Computed values

InScN$_{2}$ (P3m1), biaxial ε$_{∥}$ = -3%, (0001) plane
functional: hybrid DFT (HSE06)
calculated lowest direct bandgap: 2.558 eV

gallium mononitride, biaxial ε$_{∥}$ = -2.25%, (0001) plane
functional: HSE06@PBE
calculated lowest direct bandgap: 3.308 eV
measured: unstrained GaN (P63mc): band gap 3.5 eV (bulk)

NaYS2 (R-3m)
functional: hybrid DFT (HSE06)
calculated lowest direct bandgap: 4.159 eV

beta-cristobalite silicon(IV) oxide (I$\bar{4}$2d), biaxial ε$_{∥}$ = +3%, (001) plane
functional: GW (G0W0@PBE)
calculated lowest direct bandgap: 8.841 eV
measured: unstrained SiO2 (P42/mnm): optical gap 8.75 eV (single crystal, 290 K, optical absorption threshold)

rutile tin(IV) oxide, under 1.5 GPa pressure
functional: hybrid DFT (HSE06)
calculated lowest direct bandgap: 2.720 eV
measured: SnO2 (P42/mnm) at ambient pressure: band gap 3.6 eV (bulk)

B1 lead monotelluride, biaxial ε$_{∥}$ = +0.75%, (001) plane
functional: PBE0
calculated lowest direct bandgap: 1.625 eV
measured: unstrained PbTe (rocksalt, Fm-3m): smallest direct gap 0.32 eV (300 K, direct)

wurtzite carborundum
functional: HSE06@PBE
calculated lowest direct bandgap: 5.081 eV
measured: SiC (cubic, F-43m): smallest direct gap 6.0 eV (300 K)

B1 calcium monosulfide, biaxial ε$_{∥}$ = +0.8%, (111) plane
functional: GW (G0W0@PBE)
calculated lowest direct bandgap: 4.993 eV
measured: unstrained CaS (Fm-3m): smallest direct gap 5.3 eV

Nowotny–Juza lithium zinc arsenide, biaxial ε$_{∥}$ = -3%, (001) plane
functional: GW (G0W0@PBEsol)
calculated lowest direct bandgap: 1.548 eV
measured: unstrained LiZnAs (F-43m): band gap 1.51 eV (300 K, optical absorption edge)

GaScN$_{2}$ (R$\bar{3}$m), (0001) plane strained biaxially by +1%, remaining dimensions unchanged
functional: WC
calculated lowest direct bandgap: 2.725 eV

2H-SnS2 (P-3m1), -2% biaxial strain in the (0001) plane
functional: GW (G0W0@PBEsol)
calculated lowest direct bandgap: 2.611 eV
measured: unstrained SnS2 (CdI2 type, P-3m1): smallest direct gap 2.88 eV (single crystal, forbidden direct transitions, optical absorption)

LiBGeO4 (I-4), at 6 GPa
functional: GW (G0W0@PBE)
calculated lowest direct bandgap: 7.981 eV

Zn2STe (P-4m2)
functional: DFT-PBEsol
calculated lowest direct bandgap: 0.873 eV

AlGa2N2P (I-4m2)
functional: DFT-PBE
calculated lowest direct bandgap: 0.451 eV

zinc silicon nitride (R3m)
functional: DFT (r2SCAN)
calculated lowest direct bandgap: 1.100 eV

gallium monoarsenide
functional: GW (G0W0@PBE)
calculated lowest direct bandgap: 1.000 eV
measured: band gap 1.4 eV (zincblende)

half-Heusler RuNbSb
functional: B3LYP
calculated lowest direct bandgap: 2.661 eV

CuAu-ordered GaInP$_{2}$, biaxial ε$_{∥}$ = -1%, (001) plane
functional: GW (G0W0@PBE)
calculated lowest direct bandgap: 1.671 eV
measured: unstrained Ga0.5In0.5P (alloy, F-43m): band gap 1.9 eV (298 K, direct, random alloy (disordered Ga/In))

zinc-blende boron nitride, biaxial ε$_{∥}$ = +1%, (111) plane
functional: PW91
calculated lowest direct bandgap: 8.611 eV
measured: BN (hexagonal (h-BN), P63/mmc): smallest direct gap 6.45 eV (film, doped, 300 K, photocurrent excitation spectroscopy)

Rb₂NaRhF₆ (No. 225), on the lattice of K2NaRhF6
functional: DFT-PBEsol
calculated lowest direct bandgap: 1.961 eV

HfPdSi (F-43m)
functional: GW (G0W0@PBE)
calculated lowest direct bandgap: 2.046 eV

antifluorite sodium monoxide
functional: HSE06@PBE
calculated lowest direct bandgap: 3.481 eV

otavite (CdCO3) (R-3c), -0.75% uniaxial strain along [0001]
functional: hybrid DFT (HSE06)
calculated lowest direct bandgap: 5.655 eV

zinc telluride
functional: DFT-PBE
calculated lowest direct bandgap: 1.336 eV
measured: band gap 2.25 eV (cubic, 300 K)